compound  symmetry  system  functional  remark  result  experimental value
CaRuO4  I4_1/amd, No. 141  magnesium incorporated on the calcium sublattice (Mg_Ca), on 1 of 6 sublattice sites  PBEsol+DMFT  -  largest lasting moment of a d shell in the paramagnet 1.282 μB; largest instantaneous moment of a d shell 1.958 μB  -
NiCu4(1 1 0) slab  I4/m, No. 87  film 7.9 angstroms in thickness  PET-OMat-S (machine-learned potential)  -  surface energy 1.8 J/m2  -
La2InBi5  Cmmm, No. 65  mercury incorporated on the indium sublattice (Hg_In), on 1 of 4 sublattice sites  r²SCAN+SOC  doubtful: it includes the strain energy of another functional's geometry  substitution energy -0.1 eV  -
Pt2Cu  I4/mmm  (001) surface, 5.6 Å film  r2SCAN  -  mean distance to the nearest neighbour 2.624 Å; distance between the film's outermost nuclei 3.537 Å; shortest distance between two atoms 2.624 Å  -
Ta2NbVN4  P-6m2, No. 187  carbon incorporated on the nitrogen sublattice (C_N) (next to 3 Ta and 3 V), on 1 of 16 sublattice sites  r2SCAN  -  lattice constant a 2.909 Å; lattice constant c 11.27 Å; mean distance from the doped site to its 6 nearest neighbours 2.165 Å; change in volume per atom 0.342 %  -
TlHfS2F  P21/m  (010) surface, 12.7 Å film  r2SCAN  -  ionization energy 5.9 eV  -
A15 Nb3Pb  -  -  HSE06  -  volume 19 Å³/atom  volume 18.96 Å³/atom (diffraction)
CaSn2(11-20) slab  R-3m, No. 166  film 11.1 angstroms in thickness  LDA  -  work function 3.7 eV  -
Ti4AgCu3Al4  Amm2, No. 38  neutral aluminum on the titanium site (Al_Ti) (next to 1 Ag, 5 Al, 6 Cu and 4 Ti), pure-element reservoirs, 36-atom supercell  PET-OMat-S (machine-learned potential)  -  formation energy 0.3 eV  -
YNiCuSi2  I-4m2, No. 119  neutral missing silicon atom (v_Si), supercell of 25 atoms  LDA  -  density of states within about 0.4 eV of the Fermi level 0.486 states/eV per atom  -
MnP-type nickel monosilicide(0 0 1) slab  Pnma, No. 62  film 5.5 angstroms in thickness  vdW-DF2  -  work function 4.8 eV  NiSi (Pnma): work function 4.84 eV
Ni3Fe  P63/mmc  (0001) surface, 4.0 Å film  HSE06  doubtful: the run may have ended in a false, metastable or unconverged electronic or spin state  net magnetic moment 1.5 μB/atom  -
BaAgCrTe3  P2_1/m, No. 11  -  PBEsol  -  elastic Debye temperature 191.3 K  -
LaIrZn(0 1 0) slab  Pnma, No. 62  film 8.3 angstroms in thickness  PBEsol  -  surface energy 1.3 J/m2  -
Ni3CuO  Pm-3m  Cd substituting for Cu, 1 in 8  r2SCAN  -  density of states within about 0.4 eV of the Fermi level 0.964 states/eV per atom  -
Fr2WF6  Fm-3m, No. 225  neutral missing francium atom (v_Fr), pure-element reservoirs, 36-atom supercell  TM  doubtful: it includes the strain energy of another functional's geometry  formation energy 2.0 eV  -